First-principles data

[r2SCANh] lead copper indium sulfide (PbCu3InS4) (space group No. 40): strong-absorption onset (α = 10 μm⁻¹) = 2.373 eV, optical reflectance for 589 nm light = 31.55 %, n(589 nm) = 3.545, absorption index k at 589 nm = 0.243, n(193 nm) = 2.357, absorption index k at 193 nm = 2.007
[PBEsol] Y2S2Te (space group No. 139), constrained to the Bi2S2Te lattice: strong-absorption onset (α = 10 μm⁻¹) = 1.763 eV, optical reflectance for 589 nm light = 36.71 %, n(589 nm) = 3.965, absorption index k at 589 nm = 0.639, n(193 nm) = 1.751, absorption index k at 193 nm = 1.719
[r2SCAN+rVV10] H2Ca2O3 (space group No. 164), uniaxial [11-20] strain of -1.6%: strong-absorption onset (α = 10 μm⁻¹) = 5.606 eV, optical reflectance for 589 nm light = 7.200 %, n(589 nm) = 1.734, absorption index k at 589 nm = 0.000, n(193 nm) = 1.897, absorption index k at 193 nm = 0.463
[HSE06] titanium platinum nickel silicide (Ti2PtNiSi2) (space group No. 160), uniaxial [11-20] strain of -1.2%: strong-absorption onset (α = 10 μm⁻¹) = 1.966 eV, optical reflectance for 589 nm light = 50.58 %, n(589 nm) = 5.744, absorption index k at 589 nm = 1.003, n(193 nm) = 1.875, absorption index k at 193 nm = 2.213
[PBEsol] gamma-TeO2, ε = +2% along [001], all other strain components zero: strong-absorption onset (α = 10 μm⁻¹) = 3.272 eV, optical reflectance for 589 nm light = 19.82 %, n(589 nm) = 2.605, absorption index k at 589 nm = 0.000, n(193 nm) = 1.984, absorption index k at 193 nm = 1.647; vs experiment: unstrained TeO2 (phase not stated): refractive index 2.26 (at 633 nm, circularly polarised light)
[HSEsol] InAgCdMgS4 (space group No. 8): strong-absorption onset (α = 10 μm⁻¹) = 3.753 eV, optical reflectance for 589 nm light = 17.20 %, n(589 nm) = 2.407, absorption index k at 589 nm = 0.139, n(193 nm) = 2.362, absorption index k at 193 nm = 1.401
[PBEsol] cubic spinel Ge3N4, under biaxial strain of -2.4% in the (110) plane: strong-absorption onset (α = 10 μm⁻¹) = 4.044 eV, optical reflectance for 589 nm light = 21.24 %, n(589 nm) = 2.710, absorption index k at 589 nm = 0.005, n(193 nm) = 3.335, absorption index k at 193 nm = 1.204; vs experiment: unstrained Ge3N4 (Fd-3m): refractive index 2.4 (Brillouin scattering combined with laser ultrasonics)
[DD-PBE0] CO2 (space group No. 166), at 1 GPa (remark: doubtful: the result may have an error that comes from the set-up or the analysis): strong-absorption onset (α = 10 μm⁻¹) = 13.53 eV, optical reflectance for 589 nm light = 3.153 %, n(589 nm) = 1.432, n(193 nm) = 1.485; vs experiment: CO2 (cubic) at ambient pressure: refractive index 1.4 (at 589 nm, solid CO2)